Simulation summary

crystal, symmetry, theory, remark, Fe spin moment [Bohr magnetons], measured
holmium orthoferrite perovskite, -, RPBE, 4f moments left out, 3.60, "ordered moment 4.6 μB (for Fe, 43 K)"
szomolnokite (FeSO4·H2O), -, r2SCAN+D3, D3 may have made this false, 3.41, -
Fe3P, I-4, vdW-DF2, -, 2.30, "ordered moment 1.25 μB (for Fe, neutron diffraction)"
BaFeF4, Cmc21, r2SCANh, -, 3.40, ordered moment 4.2 μB (for Fe)
gamma′-tetrairon nitride, -, vdW-DF2, -, 2.96, "ordered moment 2 μB (for Fe, face-centre site)"
triphylite (lithium ferrophosphate), -, vdW-DF3-opt2, -, 3.28, "ordered moment 3.8 μB (olivine, for Fe, neutron diffraction)"
iron pyroborate, "P-1, #2", LDA, -, 3.28, -
bcc iron, "Im-3m, #229", MS2, -, 2.04, "ordered moment 2.22 μB (bcc, for Fe, polarised neutron diffraction)"